Calculated properties

Al4BAs5 (R3m) was studied in DFT-r2SCAN, where its E_form equals -0.4 eV per atom.
Li2InGaSe4 (lithium indium gallium selenide) (I-4) was studied in PET-OMat-S+D3(BJ) (machine-learned potential), where its E_form equals -0.9 eV per atom.
Within r2SCAN+D3(BJ), arsenic trifluoride (Pna2_1) (remark: doubtful) is found to have a cell volume per atom of 15 A^3/atom.
the Ni-In compound Ni3In (P6_3/mmc) was studied in DFT-HSE06 (remark: doubtful), where its lowest q = 0 optical phonon frequency ν_opt (minus sign if imaginary) equals -150.7 1/cm.
Within DFT-PBEsol, Hf2AlN (R-3m) is found to have a cell volume per atom of 15 A^3/atom.
Within PET-OMat-S (machine-learned potential), the W-Rh-Ni compound WRh2Ni (I4/mmm) is found to have a lowest q = 0 optical phonon frequency ν_opt (minus sign if imaginary) of 137.7 1/cm.
the Mg-Pt-Pd compound MgPtPd2 (P4/mmm) ((001) biaxial strain, ε = +2%) was studied in DFT-r2SCAN, where its lowest q = 0 optical phonon frequency ν_opt (minus sign if imaginary) equals 115.0 1/cm.
Within DFT-PBEsol, the Ti-Nb-Ru-Ga compound TiNbRu3Ga (Amm2) (+1.5% [001] uniaxial strain) is found to have a N(E) within ~0.2 eV of EF of 0.202 states/eV per atom, an E(ε) − E(0) of 2.680 meV/atom and a uniaxial stress σ (positive in tension) of 4.011 GPa.
Within DFT-r2SCAN, the Zr-Zn compound Zr3Zn (Pm-3n) is found to have an electron-phonon interaction constant lambda of 0.688 and an electronic mean free path at room temperature of 5.289 nm.
La2PtSi2Ge (Pmm2) was studied in r2SCAN+SOC, where its N(E) within ~0.4 eV of EF equals 0.463 states/eV per atom and its ΔH_mix relative to La2PtGe3 (Pmm2) and La2PtSi3 (Pmm2) equals -12.09 meV/atom.
Within DFT-HSE06, KAg2YCl6 (potassium silver yttrium chloride) (R-3) is found to have a calculated Eg of 4.7 eV.
Zr4Si2CN (P-3m1) was studied in PET-OMat-S (machine-learned potential), where its cell volume per atom equals 16 A^3/atom.
Cu2B2STe2Se (C2) was studied in TPSSh, where its calculated Eg equals 1.5 eV.
the Mg-La-Y compound MgLa3Y2 (P4/mmm) (-0.75% [110] uniaxial strain) was studied in DFT-r2SCAN (remark: doubtful: it relaxed to a cell whose proportions differ from the given one's by over 8%), where its calculated Eg equals 0.0 eV.
the Ti-Ru compound Ti5Ru (P4/mmm) was studied in PET-MAD-S 1.6 (machine-learned potential) (remark: without LO-TO splitting), where its highest Γ-point phonon frequency equals 292 1/cm.
CaZnF5 (C2/c) (on the lattice of SrZnF5) was studied in DFT-r2SCAN (remark: without LO-TO splitting), where its highest Γ-point phonon frequency equals 509 1/cm.
Within DFT-PBEsol, Ba2HfS2Se2 (I4/mmm) (+1.2% biaxial strain in the (001) plane) is found to have a cell volume per atom of 28 A^3/atom.
Within DFT-PBEsol, KBiO2 (potassium bismuth oxide) (C2/c) ((010) biaxial strain, ε = +2%) (remark: without LO-TO splitting) is found to have a highest Γ-point phonon frequency of 508 1/cm.
Within PET-OMAD-S (machine-learned potential), the Ti-Ta-Nb compound TiTa2Nb3 (P4/mmm) is found to have a cell volume per atom of 17 A^3/atom.
Within DFT-PBEsol, Ba2Mn4PbGe3 (barium manganese lead germanide) (Amm2) is found to have an a-axis length of 5.870 Å, a b lattice parameter of 5.857 Å, a ρ_calc of 7.197 g/cm3 and an average nearest-neighbor distance ⟨dNN⟩ of 2.622 Å.
γ′-GaSe (R-3m) (-3% biaxial strain in the (0001) plane) was studied in rev-vdW-DF2, where its cell volume per atom equals 24 A^3/atom. In experiments on unstrained GaSe (P63/mmc), the volume is 24.24 Å³/atom (diffraction).
Ti4GaSiN2 (P-6m2) was studied in DFT-PBEsol, where its E_form equals -1.4 eV per atom.
CaCo2SiSn (I4mm) was studied in DFT (LDA), where its N(E) within ~0.2 eV of EF equals 0.478 states/eV per atom.
HfAl2 (P6/mmm) (on the lattice of YAl2) was studied in DFT-PBEsol, where its N(E) within ~0.2 eV of EF equals 0.466 states/eV per atom and its average electron speed at the Fermi level equals 6.475 10⁵ m/s.
Nb2Au (I4/mcm) was studied in mTASK, where its N(E) within ~0.2 eV of EF equals 0.803 states/eV per atom.
GaBAs2 (P-4m2) (under an applied pressure of 9 GPa) was studied in DFT-r2SCAN, where its lowest q = 0 optical phonon frequency ν_opt (minus sign if imaginary) equals 109.7 1/cm and its lattice thermal conductivity perpendicular to the c axis at room temperature equals 79.24 W/mK.
CaCsSCl (R3m) was studied in DFT-HSE06, where its calculated lowest direct bandgap equals 4.171 eV.
Within rVV10, beryllium selenide (P4/nmm) is found to have a lowest q = 0 optical phonon frequency ν_opt (minus sign if imaginary) of 124.9 1/cm.
Within DFT-PBEsol, BaAu2Si (Pmmn) is found to have a lowest q = 0 optical phonon frequency ν_opt (minus sign if imaginary) of 34.31 1/cm.
Within DFT-r2SCAN, SiSO (I2_12_12_1) is found to have a cell volume per atom of 18 A^3/atom.
trigonal selenium (+0.75% [1-100] uniaxial strain) was studied in rVV10 (remark: doubtful: it relaxed to a cell whose proportions differ from the given one's by over 8%), where its cell volume per atom equals 27 A^3/atom. Experimentally, unstrained Se (P3121) has a volume of 27.26 Å³/atom (diffraction).
Within DFT-PBEsol, the Hf-Pt-Co compound Hf4PtCo (P4/mmm) (remark: without LO-TO splitting) is found to have a highest Γ-point phonon frequency of 176 1/cm.